{"formula": "UHg2", "sg": "P6/mmm", "xc": "r²SCAN", "electronic density of states near the Fermi level (within about 0.2 eV) [states/eV per atom]": 0.611, "average vF [10⁵ m/s]": 3.484, "electron spin polarization in an energy window around EF [%]": 46.10, "largest local spin magnetic moment μ_spin [Bohr magnetons]": 3.067}
{"formula": "MgZnLa2Sn2", "sg": "Immm", "xc": "PBEsol", "remark": "doubtful: it relaxed to a cell whose proportions differ from the given one's by over 8%", "S-wave velocity of the polycrystalline material [km s⁻¹]": 2.344, "Debye temperature from elastic constants [K]": 259.8}
{"formula": "tetragonal InRh2Hf2", "sg": "P4/mbm", "case": "(100) surface plane, 7.5 Å thick film", "xc": "HSE06", "calculated E_gap [eV]": 0.00}
{"formula": "tetragonal Co2B", "sg": "I4/mcm", "case": "Al dopant on a B site (Al_{B}), 1 out of 8", "xc": "PBEsol", "substitutional energy [eV]": 1.79}
{"formula": "rhombohedral CoCuS2", "sg": "R-3m", "xc": "r²SCAN", "unit-cell parameter a [Å]": 3.354, "c-axis lattice parameter [Å]": 19.75, "D_calc [g/cm³]": 4.830, "mean nearest-neighbor separation [Å]": 2.169, "average distance between Cu and its 2 nearest neighbours [Å]": 2.141}
{"formula": "monoclinic Mo2S3Te", "sg": "C2/m", "case": "sheet, 3 layers thick", "xc": "r²SCAN+D3(BJ)", "remark": "doubtful", "electron effective mass [m_0]": 0.66}
{"formula": "PdAgO3", "sg": "Cmmm", "case": "C substituting for O (3-fold site), 1 in 18", "xc": "r²SCAN+rVV10", "electronic density of states near the Fermi level (within about 0.4 eV) [states/eV per atom]": 0.336}
{"formula": "C40 TiSi2", "case": "(11-20) surface plane, 8.6 Å thick film", "xc": "HISS", "calculated E_gap [eV]": 0.00, "lab value": "bulk TiSi2 (Fddd): band gap = 0 eV (a metal, no gap)"}
{"formula": "tetragonal Al4GaAg3Sr2", "sg": "P-4m2", "case": "neutral Ar interstitial defect (Ar_{i}), supercell of 30 atoms", "xc": "PBEsol", "electronic density of states near the Fermi level (within about 0.4 eV) [states/eV per atom]": 0.415}
{"formula": "double perovskite MoMgBa2O6", "xc": "r²SCAN", "cell volume per atom [Å³/atom]": 13.3}
{"formula": "C38-type AlMnGe", "case": "Li dopant on an Al site (Li_{Al}), 1 out of 8", "xc": "r²SCAN", "electronic density of states near the Fermi level (within about 0.4 eV) [states/eV per atom]": 0.353, "electron spin polarization in an energy window around EF [%]": 9.60, "M_tot per cell [Bohr magnetons]": 17.62, "largest local spin magnetic moment μ_spin [Bohr magnetons]": 2.502}
{"formula": "PdAu5In2", "sg": "Pbam", "xc": "LDA", "electronic density of states near the Fermi level (within about 0.4 eV) [states/eV per atom]": 0.366}
{"formula": "monoclinic SiGeS2Se2", "sg": "P2_1", "xc": "N12", "electron effective mass [m_0]": 1.19}
{"formula": "SrAu2SnSe3S", "sg": "P1", "xc": "MVS", "remark": "doubtful", "electron effective mass [m_0]": 0.40}
{"formula": "monoclinic VCuO3", "sg": "Cm", "case": "(010) surface plane, 6.3 Å thick film", "xc": "SevenNet-l3i5 (machine-learned potential)", "surface formation energy [J/m²]": 0.61}
{"formula": "orthorhombic Al2Zn2Fe3Mn", "sg": "Fmmm", "xc": "PBEsol", "ΔHf [eV per atom]": -0.12}
{"formula": "cubic Fe3CaO4", "sg": "Pm-3m", "xc": "PET-OMat-S (machine-learned potential)", "remark": "doubtful: the cell and its end members may not have kept one structure", "excess enthalpy over a mechanical mixture of Fm-3m CaO and Fm-3m FeO [meV per atom]": 52.72}
{"formula": "monoclinic Al2CuPt2Ti", "sg": "P2/m", "case": "neutral Ti on the Pt site (Ti_{Pt}) (13-fold site), supercell of 36 atoms", "xc": "HSE06", "electronic density of states near the Fermi level (within about 0.4 eV) [states/eV per atom]": 0.344}
{"formula": "hexagonal Nb3Se4", "sg": "P6_3/m", "case": "Co dopant on a Nb site (Co_{Nb}), 1 out of 12", "xc": "SOGGA", "electronic density of states near the Fermi level (within about 0.4 eV) [states/eV per atom]": 0.443, "electron spin polarization in an energy window around EF [%]": -9.51, "M_tot per cell [Bohr magnetons]": 1.285, "largest local spin magnetic moment μ_spin [Bohr magnetons]": 1.208}
{"formula": "monoclinic BiPd2Ca2", "sg": "C2/c", "xc": "PBEsol", "remark": "without LO-TO splitting", "highest phonon wavenumber at q = 0 (without LO–TO splitting) [cm^-1]": 193}
{"formula": "GaTi2N MAX phase", "case": "Hg dopant on a Ga site (Hg_{Ga}), 1 out of 8", "xc": "HSE06", "electronic density of states near the Fermi level (within about 0.4 eV) [states/eV per atom]": 0.317}
{"formula": "orthorhombic PtNbSi", "sg": "Pnma", "xc": "PET-OMAD-S (machine-learned potential)", "cell volume per atom [Å³/atom]": 15.0, "lab value": "volume = 15.00 Å³/atom (diffraction)"}
{"formula": "YCoGe", "sg": "P4/nmm", "xc": "r²SCAN", "unit-cell parameter a [Å]": 4.008, "c-axis lattice parameter [Å]": 6.718}
{"formula": "trigonal Ga2PSb", "sg": "P3m1", "xc": "r²SCAN", "unit-cell parameter a [Å]": 4.087, "c-axis lattice parameter [Å]": 13.49, "D_calc [g/cm³]": 4.971, "mean nearest-neighbor separation [Å]": 2.458, "closest atom–atom distance [Å]": 2.363}
{"formula": "hexagonal Pd3Fe", "sg": "P6_3/mmc", "case": "Ru dopant on a Fe site (Ru_{Fe}), 1 out of 6", "xc": "r²SCAN-L", "electronic density of states near the Fermi level (within about 0.4 eV) [states/eV per atom]": 0.869, "electron spin polarization in an energy window around EF [%]": -45.16, "M_tot per cell [Bohr magnetons]": 24.26, "largest local spin magnetic moment μ_spin [Bohr magnetons]": 3.338}
{"formula": "cubic GaCo2Ge", "sg": "Fm-3m", "case": "(110) surface plane, 6.1 Å thick film", "xc": "HSE06", "calculated E_gap [eV]": 0.00}
{"formula": "chalcopyrite CdGeAs2", "case": "P dopant on an As site (P_{As}), 1 out of 16", "xc": "PET-OMat-S+D3(BJ) (machine-learned potential)", "substitutional energy [eV]": -0.09}
{"formula": "TiMoSe4", "sg": "Cm", "case": "sheet, 2 layers", "xc": "r²SCAN+D3(BJ)", "cleaving energy [J/m²]": 0.48}
{"formula": "rhombohedral Y4N3", "sg": "R-3m", "xc": "r²SCAN+D3(BJ)-ATM", "electronic density of states near the Fermi level (within about 0.2 eV) [states/eV per atom]": 0.230}
{"formula": "tetragonal SnAg4", "sg": "I4/m", "case": "(101) surface plane, 3.5 Å thick film", "xc": "LDA", "remark": "doubtful", "electron work function [eV]": 4.78}
{"formula": "Hf2ZrS3Se3", "sg": "R3", "xc": "GLLB-SC", "electron effective mass [m_0]": 0.61}
{"formula": "monoclinic GaIn2P3", "sg": "Cm", "xc": "HSE06", "calculated largest spacing between adjacent energy levels near the Fermi level [eV]": 1.556, "calculated energy separation between the highest filled and lowest empty states [eV]": 1.556}